DFT results

Formula & Space group & Case & Theory & Calculated minimum direct band gap [eV] & measured \\
\hline
NaMgAs & P4/nmm & biaxial ε_∥ = -2.25%, (001) plane & GW (G0W0@PBE) & 1.773 & - \\
Ga3P2N & Cmc2_1 & - & PBE & 1.731 & - \\
strontiofluorite (SrF2) & - & biaxial ε_∥ = +1.6%, (110) plane & PBE+D3(BJ) & 6.896 & - \\
CuAu-ordered Ga0.5Al0.5N & P-4m2 & biaxial ε_∥ = +1%, (001) plane & GW (G0W0@PBE) & 4.036 & - \\
ZnO & - & uniaxial strain ε = -1% along [0001] & revPBE+D3(BJ) & 0.877 & unstrained ZnO (wurtzite, P63mc): band gap 3.2 eV \\
Li6ZnO4 & P4_2/nmc & biaxial ε_∥ = +1.5%, (001) plane & mBJ & 5.466 & - \\
Sn2BiTaO6 & R-3 & - & GW (G0W0@PBE) & 2.779 & - \\
AlTaO4 & Cmmm & +5.4% shear strain between [100] and [001] & HSE06@PBE & 3.734 & - \\
cubic SrTiO3 & - & uniaxial strain ε = -4.5% along [111] & HSE06 & 3.311 & unstrained SrTiO3 (perovskite, Pm-3m): smallest direct gap 3.75 eV (ellipsometry) \\
HgTe & P3221 & +2.25% biaxial strain in the (0001) plane, other dimensions held & GW (G0W0@PBE) & 0.887 & unstrained HgTe (F-43m): band gap 0.0 eV (300 K) \\
ScBi2AlO6 & R3 & - & HSE03 & 2.546 & - \\
ordered Hf0.25Zr0.75O2 & Pmmm & - & PBEsol & 3.291 & - \\